## PbCd2Se3 (space group Imm2)
r2SCAN results
atomic volume: 32.1 A^3/atom

## AlB3PAs3 (space group Pm)
GFN1-xTB (tight binding) results
atomic volume: 14.9 A^3/atom

## Zn3HgS3Se (space group R3m)
LDA results
atomic volume: 21.1 A^3/atom

## cadmium mercury sulfide CdHgS2 (space group P3m1), superlattice period 1 + 1
PET-OMAD-S+D3(BJ) (machine-learned potential) results
atomic volume: 24.3 A^3/atom

## scandium indium yttrium nitride Sc2In2YN5 (space group R3m)
PBEsol0 results
atomic volume: 12.1 A^3/atom

## intermetallic Pd9AlIn2 (space group Immm), biaxially strained by +0.8% in the (001) plane
HSEsol results
atomic volume: 15.1 A^3/atom

## wurtzite gallium arsenide (space group P6_3mc), biaxially strained by -3% in the (11-20) plane
r2SCAN results
atomic volume: 21.8 A^3/atom
experimental value: unstrained GaAs (F-43m): volume 22.59 Å³/atom (diffraction)

## AgHg2ScSe3S (space group Cm)
PBEsol results
atomic volume: 26.8 A^3/atom

## marcasite iron disulfide (space group Pnnm), at a pressure of 8 GPa
r2SCAN results
atomic volume: 12.9 A^3/atom
experimental value: FeS2 (Pnnm) at ambient pressure: volume 13.61 Å³/atom (diffraction)

## chalcopyrite ZnGeSb2
PBEsol results
atomic volume: 28.1 A^3/atom

## Al5N2P3 (space group R3m), -2.4% [11-20] uniaxial strain
PBEsol results
atomic volume: 15.9 A^3/atom

## intermetallic Ta3Mo3Pt2 (space group R32)
WC results
atomic volume: 16.2 A^3/atom

## indium thallium selenide InTlSe2 (space group R3m)
r2SCAN results
atomic volume: 27.1 A^3/atom
experimental value: InTlSe2 (I4/mcm): volume 27.77 Å³/atom (diffraction)

## SrAg2Te2 (space group P-3m1)
MACE-MPA-0 (machine-learned potential) results
atomic volume: 30.0 A^3/atom

## vanadium molybdenum niobium sulfide VMoNbS6 (space group Cm), biaxially strained by -2% in the (001) plane
r2SCAN+D3(BJ) results
atomic volume: 17.4 A^3/atom

## intermetallic Pd3Ag (space group Cmmm)
r2SCAN results
atomic volume: 15.4 A^3/atom